Calculated properties

| compound | space group | system | method | remark | result | observed |
|---|---|---|---|---|---|---|
| Ge$_2$AsTe$_6$ | C2/c | (110) surface plane | r2SCAN+rVV10 | - | work function 4.98 eV | - |
| BeZnSi$_2$As$_4$ | I-4 | - | r2SCANh | - | electronic permittivity 9.71; lowest optical vibration at Γ 104 cm⁻¹; highest vibration at Γ, with the longitudinal shift 521 cm⁻¹ | - |
| PrPd4Sb2 (201) | P4_2/mnm, No. 136 | - | DFT-r2SCAN | - | work function 4.24 eV | - |
| La$_8$Ir$_4$Pd | C2/m | - | DFT-r2SCAN | - | energy of formation -0.72 eV per atom | - |
| CuCd$_2$AlSe$_4$ | I-4 | - | DFT-r2SCAN | - | shear modulus 22 GPa; Young's modulus 58 GPa | - |
| Cu$_2$BeSiTe$_4$ | I-42m | - | r2SCAN+rVV10 | - | lattice thermal conductivity along a at 300 K by the Boltzmann equation in r2SCAN 15.86 W/(m K); lattice thermal conductivity along b at 300 K by the Boltzmann equation in r2SCAN 15.86 W/(m K); lattice thermal conductivity along c at 300 K by the Boltzmann equation in r2SCAN 12.38 W/(m K); free path beyond which half of the heat is carried at 300 K by the Boltzmann equation in r2SCAN 183.0 nm; mean lattice thermal conductivity with one isotope of each element at 300 K by the Boltzmann equation in r2SCAN 15.27 W/(m K); share of the heat-carrying phonons' scattering that is by four-phonon collisions at 300 K by the Boltzmann equation in r2SCAN 14.3 % | - |
| KNd(CO$_3$)$_2$ | Pc | - | DFT-HSE06 | 4f levels left out | computed least direct gap 6.48 eV; computed band gap with spin-orbit coupling 6.29 eV | - |
| zhangpeishanite (BaClF) | - | - | rev-vdW-DF2 | - | volume 23.1 Å³ per atom | volume 23.25 Å³/atom (diffraction) |
| Sc2GeTe4 | C2/m | - | DFT-r2SCAN | - | least Grüneisen parameter of a zone-centre line above 50 cm⁻¹ 0.10; highest zone-centre line's Grüneisen parameter 0.76; highest zone-centre line's slope with pressure 4.50 cm⁻¹ per GPa; highest vibration at Γ, without the longitudinal shift 242 cm⁻¹; highest Raman-active line's slope with pressure 5.25 cm⁻¹ per GPa; bulk modulus under hydrostatic pressure 41 GPa | - |
| Ni$_4$SnAs$_3$ | P-6m2 | - | DFT-r2SCAN | - | volume 14.8 Å³ per atom | - |
| Sm$_4$IrTl | F-43m | (100) surface plane | DFT-r2SCAN | - | surface energy 1.12 J/m² | - |
| Bi2As2S3 | R-3m | - | optB86b-vdW | - | energy of formation -0.25 eV per atom | - |
| Sc$_2$V$_3$O$_8$ | C2 | - | DFT-r2SCAN | - | lowest optical vibration at Γ 70 cm⁻¹ | - |
| SrHfP$_2$ | R-3m | - | DFT-HSE06 | - | computed band gap 0.00 eV | - |
| Ca$_2$ZnGe$_3$ | P6$_3$/mmc | - | DFT-r2SCAN | - | energy of formation -0.58 eV per atom | - |
| BiGa$_2$S$_4$ | P4/nnc | - | r2SCAN+rVV10 | - | shear modulus 22 GPa; Young's modulus 53 GPa | - |